Calculated properties

At the PET-OMat-S+D3(BJ) (machine-learned potential) level, AgSnP (space group R3m) shows an atomic volume of 26.6 Å^3/atom. When YInO3 (P63cm) at ambient pressure is measured, the volume is 13.86 Å³/atom (diffraction). At the GGA-PBEsol level, orthorhombic yttrium indium oxide (at 6 GPa) shows an atomic volume of 12.4 Å^3/atom. At the GGA-PBEsol level, B2Al5As4Sb3 (space group R3m, #160) shows a ΔH_f of 0.02 eV atom⁻¹. According to r²SCAN+rVV10, CuGa3As2Te2 (space group P-4m2) has an atomic volume of 24.6 Å^3/atom. According to BEEF-vdW, PbZn3TeSe3 (space group Pm, #6) has an atomic volume of 28.8 Å^3/atom. Experimentally, unstrained MoTe2 (P63/mmc) has a band gap of 1.0 eV (single crystal, resistivity versus temperature). According to r²SCAN+rVV10, 2H-molybdenum ditelluride ([0001] axis strained uniaxially by +1%) has a calculated band gap of 0.92 eV. At the optB86b-vdW level, Ga3Al4As7 (space group R3m) (remark: doubtful: it includes the strain energy of another functional's geometry) shows a ΔH_f of -0.41 eV atom⁻¹. According to rVV10, Sn3Se4Te2 (space group P-3m1, #164) ([11-20] axis strained uniaxially by -0.8%) has an atomic volume of 28.7 Å^3/atom. According to PET-MAD-S 1.6+D3(BJ) (machine-learned potential), NaRa2O6Br (space group Fm-3m, #225) (-1.5% biaxial strain in (001), no Poisson relaxation) (remark: without LO-TO splitting) has a highest optical phonon frequency at Γ of 696 1/cm. According to MGGAC, Cu2CoSnS4 (space group I-42m) (remark: not the ground state) has a maximum site-projected spin moment of 2.460 Bohr magnetons. At the GGA-PBEsol level, SrPt2Zn3 (space group P6/mmm, #191) shows a min. optical phonon freq. at Γ (imag. as negative) of 86.29 1/cm. According to HSE06, Ag2HgSiSe3Te (space group Cm, #8) (ε_biax = +1.5% in the (001) plane) has an atomic volume of 27.6 Å^3/atom. According to HSE06, IrRuSi2 (space group Pmn2_1, #31) (remark: doubtful: it includes the strain energy of another functional's geometry) has a ΔH_f of -0.85 eV atom⁻¹. At the HSE06 level, ordered Sn0.5Ge0.5Se0.5Te0.5 (space group R3m, #160) (ε_biax = +3% in the (0001) plane) shows a calculated band gap of 0.72 eV. According to GGA-PBEsol, GaAl2AsBi2 (space group P3m1, #156) has a bulk modulus B_0 of 49 GPa. At the PBEsol+D3(BJ) level, Ga3N2As (space group P3m1, #156) (ε_biax = -1% in the (10-10) plane) shows a mean density of states in a window of roughly ±0.4 eV centred on E_F of 0.097 states/eV per atom. At the MS-PBEl level, GaAl2N3 (space group P3m1, #156) (ε_biax = +1% in the (0001) plane) shows an atomic volume of 11.0 Å^3/atom. According to r²SCAN, LiBaSb (space group P-6m2) has a m_h* (harmonic average over directions) of 0.224 m₀. According to HSE06, ordered TiPtNiIn0.5Al0.5 (space group P-4m2, #115) has a min. optical phonon freq. at Γ (imag. as negative) of 51.67 1/cm. According to GGA-PBEsol, LaYS2 (space group P4/mmm, #123) (remark: without LO-TO splitting) has a highest optical phonon frequency at Γ of 306 1/cm. At the LDA level, In4NPAs2 (space group P3m1, #156) (+3% biaxial strain in (10-10), no Poisson relaxation) shows a mean density of states in a window of roughly ±0.2 eV centred on E_F of 0.123 states/eV per atom. At the HSE06 level, HfMoSi2C4 (space group P3m1, #156) (+2% biaxial strain in (0001), no Poisson relaxation) shows a calculated band gap of 0.00 eV. At the PET-MAD-S 1.6+D3(BJ) (machine-learned potential) level, ordered Mo0.75W0.25SSe (space group P1, #1) shows a maximum zone-centre phonon frequency ω_max of the modelled cell of 412.4 1/cm and a ΔH_mix relative to MoSSe (Cm) and WSSe (Cm) of -0.864 meV/atom. At the GGA-PBEsol level, HfPdAgSi2 (space group I-4m2) (on the lattice of HfPdCuSi2) shows a phonon resistivity ρ_ph perpendicular to c at T = 300 K of 19.12 μΩ·cm, a c-axis ρ_e-ph at 300 K of 16.23 μΩ·cm, an electron-phonon coupling parameter of 0.371 and a conduction-electron mean free path at 300 K of 8.430 nm.